Simulation summary

We ran r²SCAN on ThNb$_4$C$_4$ [I4/m, tetragonal] and found that its cell volume per atom is 14.0 Å3/atom.
We ran HSE06 on NaAl(CO$_3$)(OH)$_2$ [Imma, orthorhombic] and found that its cell volume per atom is 9.8 Å3/atom. Experiment gives NaAl(CO3)(OH)2 (Imma) a volume of 9.84 Å³/atom (diffraction).
We ran r2SCAN+U on CsWF4 [P4/mmm] and found that its cell volume per atom is 19.5 Å3/atom.
When Sc$_2$Zr$_{11}$Al$_3$ [I4/mmm, tetragonal] is calculated with r²SCAN, the cell volume per atom is 21.7 Å3/atom.
We ran r²SCAN on YPtCd$_2$ [Cmcm, orthorhombic] and found that its cell volume per atom is 21.7 Å3/atom.
We ran r²SCAN on KOsO$_3$ [Fd-3m, cubic] and found that its cell volume per atom is 13.9 Å3/atom.
When Cs$_4$Ba$_2$As$_2$Te [I4/mmm, tetragonal] is calculated with PBE, the cell volume per atom is 51.0 Å3/atom.
We ran r²SCAN on Ba$_2$(BO$_3$)(NO$_3$) [Pmmn, orthorhombic] and found that its cell volume per atom is 13.5 Å3/atom.